First-principles data

* TiCu in P$\bar{6}$m2, at 4.5 GPa: r²SCAN change in cell volume -3.544 %
* spinel CoRh$_{2}$O$_{4}$, at 4 GPa: GGA-PBE largest atomic spin magnetic moment 2.230 μB; vs lab value: CoRh2O4 (Fd-3m): ordered moment 3.11 μB (for Co, at 4 K, by neutron diffraction, on a powder)
* Mg$_{4}$AlNbO$_{8}$ in I$\bar{4}$, sheared by +2.25% between the [001] and [100] axes: GGA-PBE computed minimum direct band gap 3.544 eV
* Li$_{3}$Al$_{5}$ in P2/m: GGA-PBEsol (remark: doubtful) density of states N(E) averaged over approximately E$_{F}$ ± 0.2 eV 0.382 states/eV per atom
* SrTiO$_{3}$ in P4mm: SevenNet-l3i5+D3(BJ) (machine-learned potential) (remark: without LO-TO splitting) highest optical phonon frequency at Γ 533 cm-1; vs lab value: SrTiO3 (cubic perovskite, Pm-3m): highest zone-centre phonon 544 cm⁻¹ (single crystal, 300 K, infrared ellipsometry)
* KAsCO in R3m: DFT-LDA computed bandgap 2.50 eV
* HfCoNiSi2 in C2: GGA-PBE net spin moment 0.04 μB per atom
* delafossite CuInO$_{2}$: DFT-LDA (remark: doubtful) m$_{h}$* (harmonic average over directions) 2.518 m₀
* ReO3-type AlF$_{3}$: r²SCAN (remark: doubtful) m$_{h}$* (harmonic average over directions) 2.229 m₀
* Ta$_{3}$W$_{3}$N$_{4}$ in P4mm, +2.25% axial strain in the [001] direction: r²SCAN average Poisson strain -0.472 %
* Sc$_{2}$AlN$_{3}$ in P$\bar{3}$m1, +1.6% axial strain in the [0001] direction: GW (G0W0@PBE) computed bandgap 1.41 eV
* HfTiN in Cmmm, -1% biaxial strain in the (010) plane: GGA-PBE longest N–neighbour distance in the first coordination sphere 2.223 angstrom, strain along the (010) plane normal 0.545 %
* PbHf$_{2}$SiO$_{8}$ in P2: CHGNet 0.3.0 (machine-learned potential) compression modulus 204 GPa
* Mg$_{2}$Zn$_{3}$S$_{3}$Se$_{2}$ in Cm, at the lattice parameters of Cd$_{2}$Zn$_{3}$S$_{3}$Se$_{2}$: DFT-LDA computed minimum direct band gap 1.330 eV
* Al3PAsSb in P3m1: PBE+D3 enthalpy of formation -0.37 eV atom⁻¹
* LaFe3Si2 in P6/mmm, on the lattice of LaRu3Si2: GGA-PBE computed bandgap 0.00 eV
* InSn in Cmme, at 1 GPa: GGA-PBE lattice parameter a 4.565 angstrom, cell parameter along the b axis 4.565 angstrom, cell parameter along the c axis 10.47 angstrom, crystallographic density D$_{x}$ 7.109 g/cc, average distance from each atom to its closest neighbor 3.228 angstrom, minimum first-shell distance around In 3.228 angstrom
* LuNbO$_{4}$ in Pmc2$_{1}$: MACE-MPA-0 (machine-learned potential) G$_{H}$ 64.17 GPa, Young's modulus (Voigt–Reuss–Hill average) 166.3 GPa, ν (Hill average) 0.296, speed of sound (longitudinal, polycrystalline) 5.428 km/s, v$_{t}$ (polycrystal) 2.922 km/s, Debye temperature Θ$_{D}$ from the average sound velocity 421.6 K
* Fe$_{7}$CoNi$_{6}$ in P4/mmm: GGA-PBEsol lattice parameter a 2.464 angstrom, cell parameter along the c axis 24.73 angstrom, crystallographic density D$_{x}$ 8.871 g/cc, average distance from each atom to its closest neighbor 2.464 angstrom, minimum first-shell distance around Co 2.464 angstrom, longest Co–neighbour distance in the first coordination sphere 2.473 angstrom
* ordered AlP$_{0.5}$As$_{0.5}$ in R3m, [0001] axis strained by +1%, remaining dimensions unchanged: HSE06@PBE computed bandgap 2.04 eV
* TaNbC in P2/m, -0.5% isotropic strain within the (001) plane: GGA-PBEsol longest C–neighbour distance in the first coordination sphere 2.182 angstrom, strain along the (001) plane normal 0.368 %
* Y$_{4}$PTe$_{3}$ in Pm$\bar{3}$m: GGA-PBE average volume per atom 27.7 Å^3/atom
* AlB2-type CaSi$_{2}$: GGA-PBEsol enthalpy of formation -0.36 eV atom⁻¹; vs lab value: CaSi2 (C12, R-3m): formation enthalpy -0.522 eV/atom (298 K)
* Sb$_{2}$TlP$_{3}$ in P$\bar{6}$m2: GGA-PBEsol crystallographic density D$_{x}$ 5.495 g/cc, average distance from each atom to its closest neighbor 2.553 angstrom, lattice parameter a 4.682 angstrom, cell parameter along the c axis 8.608 angstrom, mean distance d$_{avg}$ of the 5 nearest atoms from the Tl site 2.900 angstrom